DFT results

Crystal; Space group; System; Theory; Remark; Result; expt.
Zr3GeN; Cmcm, orthorhombic; carbon atom occupying a nitrogen lattice site, on 1 of 6 sublattice sites; AM05; -; density of states within about 0.4 eV of the Fermi energy 0.505 states/eV per atom; -
intermetallic ZrPt6Zn5; C2/m, monoclinic; neutral zirconium on the platinum site (next to 4 Pt, 7 Zn and 1 Zr), supercell of 36 atoms; DFT-PBEsol; -; density of states within about 0.4 eV of the Fermi energy 0.317 states/eV per atom; -
Pd6Sr2BSi; C2/m, monoclinic; neutral interstitial hydrogen atom, supercell of 30 atoms; BEEF-vdW; -; density of states within about 0.4 eV of the Fermi energy 0.406 states/eV per atom; -
AuSrSbSe3; P21/m, monoclinic; lanthanum atom occupying a strontium lattice site, on 1 of 4 sublattice sites; OFR2; -; density of states within about 0.4 eV of the Fermi energy 0.173 states/eV per atom; -
B2 PdCu; Pm-3m; -; r2SCAN+SOC; -; density of states within about 0.4 eV of the Fermi energy 1.012 states/eV per atom; -
intermetallic Sc2Pt9Zn; P4/mmm, tetragonal; neutral vacancy on the platinum sublattice (site 1 of 4), supercell of 24 atoms; DFT-r2SCAN; -; density of states within about 0.4 eV of the Fermi energy 0.685 states/eV per atom; -
MgHf2Rh4Zn; R-3m; neutral Rh-on-Zn antisite, 32-atom cell; DFT-PBEsol; doubtful; density of states within about 0.4 eV of the Fermi energy 0.374 states/eV per atom; -
intermetallic YScRhPt; P4mm, tetragonal; neutral vacancy on the platinum sublattice, supercell of 32 atoms; DFT-r2SCAN; -; density of states within about 0.4 eV of the Fermi energy 0.503 states/eV per atom; -
intermetallic Cr2Co; I4/mmm, tetragonal; neutral vacancy on the cobalt sublattice, supercell of 27 atoms; DFT-r2SCAN; -; density of states within about 0.4 eV of the Fermi energy 0.885 states/eV per atom; -
intermetallic Mg7CuPb4; Fd-3m, cubic; pair in the far arrangement; DFT-r2SCAN; -; "density of states within about 0.4 eV of the Fermi energy 0.208 states/eV per atom; defect–defect interaction energy (negative if attractive) 0.052 eV"; -
PdF3 (palladium trifluoride); R-3c, rhombohedral; neutral vacancy on the fluorine sublattice, supercell of 32 atoms; DFT-r2SCAN; -; density of states within about 0.4 eV of the Fermi energy 0.498 states/eV per atom; -
hafnium copper germanide HfCuGe2; P4/nmm, tetragonal; -; r2SCAN+SOC; -; density of states within about 0.4 eV of the Fermi energy 0.348 states/eV per atom; -
L21 AlCo2Nb; -; -; N12; -; "density of states within about 0.4 eV of the Fermi energy 0.544 states/eV per atom; spin polarization near the Fermi level 10.15 %; largest atomic spin magnetic moment 0.976 Bohr magnetons"; ordered moment 0.67 μB (for Co)
VKS2O8; C2/m, monoclinic; neutral interstitial hydrogen atom, supercell of 36 atoms; DFT-PBEsol; -; "density of states within about 0.4 eV of the Fermi energy 0.251 states/eV per atom; spin polarization near the Fermi level 100 %; M_tot per cell 7 Bohr magnetons; largest atomic spin magnetic moment 1.853 Bohr magnetons"; -
ordered Al0.5Ga0.5In3N3As; Cm, monoclinic; -; SCAN; -; density of states within about 0.4 eV of the Fermi energy 0.079 states/eV per atom; -
intermetallic Sr2PdZn5; P21/m, monoclinic; -; DFT-HSE06; -; density of states within about 0.4 eV of the Fermi energy 0.401 states/eV per atom; -